Simulation summary

1. tetragonal RhNiAl$_2$ (P4/mmm), -1.2% uniaxial strain along [001]: PW91 atomic volume 12.9 Å³ per atom
2. rock-salt silver(I) chloride (Fm$\bar{3}$m), +3% uniaxial strain along [001]: r2SCAN crystallographic density D$_x$ 5.528 g/cm3, average nearest-neighbor distance ⟨d$_{NN}$⟩ 2.746 angstrom, shortest center-to-vertex distance in the Cl coordination polyhedron 2.746 angstrom, longest Cl bond length in the first coordination shell 2.856 angstrom, mean transverse strain ε$_{trans}$ -0.973 %; vs lab value: unstrained AgCl (cerargyrite, Fm-3m): density = 5.56 g/cm³ (given as specific gravity)
3. trigonal Sn$_2$Ga$_2$Te$_5$ (P$\bar{3}$m1), on the lattice of Ge2Ga2Te5: r2SCAN+rVV10 average nearest-neighbor distance ⟨d$_{NN}$⟩ 2.869 angstrom, Sn-site bond length averaged over the 6 nearest neighbours 3.025 angstrom
4. rhombohedral WSeTe (R3m): rev-vdW-DF2 formation energy per atom -0.27 eV per atom
5. tetragonal CaPbTi$_2$O$_6$ (P4/mmm): MACE-MPA-0 (machine-learned potential) atomic volume 12.2 Å³ per atom
6. alpha-cristobalite-type carbon dioxide (P4$_1$2$_1$2), at 9 GPa: PET-OMAD-S+D3(BJ) (machine-learned potential) enthalpy relative to the P6222 phase -286.2 meV per atom
7. trigonal InGa$_3$Se$_3$S (P3m1), +1.6% biaxial strain in the (0001) plane: PBE+D3(BJ) strain energy per atom 3.686 meV per atom, average in-plane stress (tensile positive) 1.532 GPa
8. monoclinic silver vanadium trioxide (AgVO$_3$) (C2/c): PBE lattice parameter along the a axis 11.35 angstrom, b lattice parameter 10.63 angstrom, c-axis length 5.813 angstrom, crystallographic density D$_x$ 4.276 g/cm3, average nearest-neighbor distance ⟨d$_{NN}$⟩ 1.805 angstrom, lattice parameter β (conventional cell) 113.7 °; vs lab value: a = 10.437, b = 9.897, c = 5.532 Å (X-ray diffraction, on the paper's own axes); AgVO3 (orthorhombic): density = 5200 kg/m³, or 5.2 g/cm³
9. orthorhombic ZnGeN2 (Pna21), +3% biaxial strain in the (001) plane: PBE+D3+U atomic volume 11.7 Å³ per atom; vs lab value: unstrained ZnGeN2 (Pna21): volume = 11.40 Å³/atom (diffraction)
10. trigonal Fe$_2$CoNi (P3m1): LDA density of states within about 0.2 eV of the Fermi energy 1.762 states/eV per atom, mean carrier speed at the Fermi energy 2.133 10⁵ m/s
11. trigonal platinum(IV) sulfide (PtS$_2$) (P$\bar{3}$m1), +1.6% biaxial strain in the (0001) plane: r2SCAN+D3(BJ)-ATM (remark: doubtful: it relaxed to a cell whose proportions differ from the given one's by over 8%) strain energy per atom 6.391 meV per atom, average in-plane stress (tensile positive) 3.401 GPa
12. ScInAlN3 (Imm2), -1% uniaxial strain along [001]: PBEsol atomic volume 10.7 Å³ per atom